Calculated properties

* BaPt2Zn9 (I41/amd): DFT-r2SCAN mean atomic volume 16.8 A^3/atom
* Br8Co2CsTl (P-1): r2SCAN+U+rVV10 mean atomic volume 34.0 A^3/atom
* Br8CeCo2 (C2/c): r2SCAN+U+rVV10 mean atomic volume 31.4 A^3/atom
* CsLaMnTe3 (Cmcm): r2SCAN+rVV10 mean atomic volume 38.8 A^3/atom
* InLaPdRh (P-6m2): DFT-r2SCAN mean atomic volume 21.6 A^3/atom
* C3K2N4O5 (P21/c): DFT-r2SCAN mean atomic volume 13.3 A^3/atom; vs measured: volume = 13.35 Å³/atom (296 K, diffraction)
* CsS4TiY (P21/m): r2SCAN+rVV10 mean atomic volume 28.0 A^3/atom
* CsCl-type PdYb: DFT-r2SCAN mean atomic volume 20.8 A^3/atom; vs measured: volume = 20.48 Å³/atom (diffraction)
* AgAl2Se4 (I-4): r2SCAN+rVV10 mean atomic volume 25.0 A^3/atom
* Bi2Cs2In (C2/m): r2SCAN+rVV10 mean atomic volume 42.5 A^3/atom
* NNi2Sn2Sr2 (C2/m): DFT-r2SCAN mean atomic volume 21.6 A^3/atom
* Cd2Cs3O6Pa (P-3m1): DFT-r2SCAN mean atomic volume 24.0 A^3/atom
* C10H11FINO2 (P-1): r2SCAN+rVV10 mean atomic volume 10.1 A^3/atom
* Co3Hf2Mo (P63/mmc): DFT-r2SCAN mean atomic volume 14.8 A^3/atom
* AlCu4 (I4/m): DFT-r2SCAN mean atomic volume 11.9 A^3/atom
* C13H18BF4NO2 (P21): r2SCAN+rVV10 mean atomic volume 8.8 A^3/atom